crystal, space group, case, functional, remark, volume [Å³/atom], experiment
Ba₂ZrTiO₆, P4/mmm, +2.4% uniaxial strain along [001], PBEsol, -, 13.8, -
HfTiN₂, P6̄m2, -, PBE, -, 10.7, -
V₂InC, P6₃/mmc, -1.5% biaxial strain in the (0001) plane, r2SCAN, -, 13.0, -
cubic ZrN, -, -, PBE, -, 12.1, volume 11.99 Å³/atom (diffraction)
In₂Ga₃N₂As₃, Imm2, -, PET-OMAD-S (machine-learned potential), -, 19.4, -
HfZr₃O₈, Pmm2, -0.8% uniaxial strain along [010], PBEsol, -, 11.0, -
CaPd₅, P6/mmm, -1.6% biaxial strain in the (0001) plane, r2SCAN, -, 17.5, unstrained CaPd5 (P6/mmm): volume 16.15 Å³/atom (diffraction)
Ni₁₂Ga₃Sn, P4/mmm, -, PBE, -, 11.8, -
PbTiCSn, Pmm2, -, LDA, -, 21.2, -
MgZnO2, R-3m, -, LDA, -, 9.2, -
ZrO₂, Pca2₁, +0.8% uniaxial strain along [001], r2SCAN+rVV10, -, 11.4, unstrained ZrO2 (Pca21): volume 11.28 Å³/atom (diffraction)
WMoO₆, Pmma, Pmma order with 67% unlike pairs, vdW-DF2, -, 14.9, -
CoCu, I4₁/amd, -, MACE-MPA-0 (machine-learned potential), -, 11.5, -
Ti₂SiGe₃, C222, -, PBEsol, -, 15.1, -
ZrPdSi₂, Pmn2₁, +1% uniaxial strain along [001], PET-MAD-S 1.6 (machine-learned potential), -, 15.7, -
Ba2CaMoO6, Fm-3m, -, PBE+U, -, 15.3, volume 14.71 Å³/atom (diffraction)
InTe, C2/m, +0.75% biaxial strain in the (001) plane, PBE+D3, doubtful: it relaxed to a cell whose proportions differ from the given one's by over 8%, 33.2, unstrained InTe (Fm-3m): volume 29.22 Å³/atom (diffraction)
ScMg₂Se₃F, P6̄m2, -3% biaxial strain in the (0001) plane, CHGNet 0.3.0 (machine-learned potential), -, 18.5, -
InAlN₂, P3m1, +1.5% uniaxial strain along [0001], MACE-MPA-0 (machine-learned potential), -, 13.3, -
GaAlNSb, Pmm2, -, r2SCAN, -, 18.5, -
MgCdAlGa₃S₈, R3m, -, MACE-MPA-0 (machine-learned potential), -, 20.0, -
Zn₅S₄Se, I4̄m2, +1.2% biaxial strain in the (001) plane, r2SCAN, -, 20.3, -
Y₂O₃, Pbcn, -, PBEsol, -, 13.8, Y2O3 (Ia-3): volume 14.87 Å³/atom (diffraction)
Pd₃Ni₅, Pm, +2.4% biaxial strain in the (001) plane, PBEsol, -, 12.5, -